compound; space group; system; theory; result; experiment
MgSi(PO₄)₂; C2; spin-paired calculation; r²SCAN; "modulus of rigidity 22.9 GPa; Young's modulus (Y) 45.3 GPa"; -
manganese palladium phosphide MnPd₅P; P4/mmm; -; r²SCAN; "calculated density 9.83 g/cm3; formation energy ΔEcp relative to the most competing phases -42 meV atom⁻¹; cohesive energy Ec 4.40 eV/atom; DOS at the Fermi level 0.25 per eV per atom"; -
lanthanum manganese vanadium oxide LaMn₆VO₁₂; R3̄; -; r²SCAN; atomic volume 10 Å³/atom; -
cesium titanium selenide Cs₂TiSe₃; C2/m; -; PBE; enthalpy of formation -1.3 eV/atom; -
thallium(I) hexafluoroantimonate; R3̄m; -; HSE06; magnetic moment 0.0 μB/atom; -
TiS; R-3m; -; PBE; bulk modulus 130 GPa; -
MgHf3ReRh3; R3m; -; PBE; "calculated density 12.90 g/cm3; formation energy ΔEcp relative to the most competing phases 33 meV atom⁻¹; cohesive energy Ec 6.43 eV/atom; DOS at the Fermi level 0.35 per eV per atom"; -
BaSbCl; Pnma; -; HSEsol; calculated band-gap energy 0.3 eV; -
CdIn4Sb4Se; R3m; -; r2SCAN+rVV10; "calculated density 5.64 g/cm3; formation energy ΔEcp relative to the most competing phases 18 meV atom⁻¹; cohesive energy Ec 2.87 eV/atom"; -
potassium platinum telluride K₂PtTe₂; Immm; -; HSE06; atomic volume 33 Å³/atom; -
Ca2BiInO6; R-3; -; r2SCANh; calculated band-gap energy 2.5 eV; -
yttrium rhenium boride YRe₄B₄; P4₂/nmc; -; r²SCAN; enthalpy of formation -0.2 eV/atom; -
Cs₅VP₂Br₂; P4₂/mmc; -; r²SCAN; calculated band-gap energy 0.0 eV; -
scandium iridium carbide Sc₃IrC₄; Immm; -; r²SCAN; atomic volume 12 Å³/atom; Sc3IrC4 (C2/m): volume 11.57 Å³/atom (diffraction)
intermetallic CoNiBe₂; Fm3̄m; -; LDA; magnetic moment 0.0 μB/atom; -
Li2AlRhS4; C2/c; -; r²SCAN; enthalpy of formation -1.2 eV/atom; -